Computed values

According to rMS-RPBEl, AsGaIn3P3 (space group #6) (pressurized to 2 GPa) has a V/N of 24.7 Å³ per atom. According to hybrid DFT (HSE06), alpha-O3SiSr (space group #15) (biaxially strained by +1.6% in the (100) plane) has a lowest optical-branch frequency at the BZ center (negative for an imaginary mode) of 80.84 cm⁻¹. At the DFT (PBEsol) level, AuIrPdTi (space group #119) shows an incompressibility of 231 GPa. At the GW (G0W0@r2SCAN) level, Ca3N2 (space group #164) (biaxially strained by +2.4% in the (10-10) plane) shows a computed band gap of 2.43 eV. Experiment gives unstrained Ca3N2 (α, anti-bixbyite, Ia-3) a band gap of 1.55 eV. At the DD-RSH-CAM level, Cd3Mg2Te6Zn (space group #21) shows a computed band gap of 2.47 eV. According to DFT-LDA, Cl6Ge2Sr (space group #12) has an electron band mass of 0.59 m₀. At the DFT (PBEsol) level, Cl4CoF2Sn (space group #2) (remark: doubtful: the gap is so narrow that the bands may be inverted) shows an electron band mass of 4.91 m₀. According to HSEsol, AlAs2In3Sb2 (space group #156) (-2% [0001] uniaxial strain) has a computed minimum direct energy gap of 0.237 eV and an applied uniaxial stress (σ > 0 for tension) of -2.281 GPa. At the DFT (PBEsol) level, CaF6NaRb2 (space group #225) (pressurized to 9 GPa) shows a lowest optical-branch frequency at the BZ center (negative for an imaginary mode) of -66.04 cm⁻¹. At the DFT (r2SCAN) level, MgS (space group #136) shows a V/N of 23.5 Å³ per atom. In the lab, MgS (Fm-3m) shows a volume of 17.61 Å³/atom (diffraction). According to DFT (r2SCAN), Pd2Ta (space group #71) has a computed band gap of 0.00 eV. At the hybrid DFT (HSE06) level, Au3GeMg3 (space group #166) shows a ΔHf of -0.31 eV per atom. According to hybrid DFT (HSE06), O2Sc (space group #12) has a lowest optical-branch frequency at the BZ center (negative for an imaginary mode) of 201.6 cm⁻¹. According to PET-OMat-S (machine-learned potential), TiW2MoSi8 (space group Cmmm) (remark: without LO-TO splitting) has a top zone-centre optical mode of 402 cm⁻¹. According to hybrid DFT (HSE06), MgHfPtZn (space group F-43m) (at 5 GPa) has a lowest optical-branch frequency at the BZ center (negative for an imaginary mode) of 103.3 cm⁻¹. At the DFT (PBEsol) level, AgTlTe (space group P4/nmm) (remark: doubtful) shows an ε∞ (isotropic average) of 17.95 and an orientationally averaged refractive index in the long-wavelength limit of 4.236.